Simulation summary

Ga4SbAs3 [P-43m] by PBEsol0 -> calculated band gap 1.3 eV [experiment: GaAs0.75Sb0.25 (alloy, F-43m): band gap 1.08 eV (film, 300 K, photoemission)]
monoclinic Hg₂ZnTe₃ (mercury zinc telluride) [C2] by LDA -> calculated band gap 0.2 eV
Ga6N5As [Cm] by optB86b-vdW -> calculated band gap 0.0 eV
SiGe [P3m1], +1% uniaxial strain along [0001] by r2SCAN -> calculated band gap 0.6 eV [experiment: Si0.5Ge0.5 (alloy, amorphous): optical gap 1.45 eV (film, hydrogenated a-Si,Ge:H, about 50 at.% Ge, glow discharge, Tauc plot)]
alpha-GeSe [Pnma] by HSE06 -> calculated band gap 1.1 eV [experiment: band gap 1.08 eV (powder, optical reflectance)]
hexagonal TaMoSe₄ (tantalum molybdenum selenide) [P6̄m2], -2.25% (0001) biaxial strain, out-of-plane dimension fixed by PBE+D3(BJ) -> calculated band gap 0.0 eV
D022 NbAl₃ by LDA (VWN) -> calculated band gap 0.0 eV [experiment: NbAl3 (tI8 (Al3Ti type), I4/mmm): band gap 0 eV (a metal, no gap)]
trigonal PtMoSe₄ (platinum molybdenum selenide) [P3m1] by GFN1-xTB (tight binding) (remark: doubtful: it relaxed to a cell whose proportions differ from the given one's by over 8%) -> calculated band gap 0.0 eV